KZnAs in P63/mmc by evGW0 from r²SCAN => evGW0 direct band gap 1.47 eV
InAl2N3 in Cmc21 by evGW0 from r²SCAN => evGW0 direct band gap 3.57 eV
ZrSiO4 in I41/amd by evGW0 from r²SCAN => evGW0 direct band gap 7.95 eV
LaGaO3 in Pm-3m by evGW0 from r²SCAN => evGW0 direct band gap 5.66 eV; vs observed: LaGaO3 (Pnma): band gap 4.4 eV
Rb2Sn2O3 in R-3m by evGW0 from r²SCAN => evGW0 direct band gap 2.59 eV
rucklidgeite (PbBi2Te4) by evGW0 from r²SCAN => evGW0 direct band gap 0.79 eV
Bi7Ta3O18 in P1 by evGW0 from r²SCAN => evGW0 direct band gap 4.28 eV
C6H10S in C2/c by evGW0 from r²SCAN => evGW0 direct band gap 7.04 eV